## covellite copper monosulfide in #194
r2SCAN meta-GGA results
volume: 16.8 Å³/atom
measured: volume 17.01 Å³/atom (diffraction)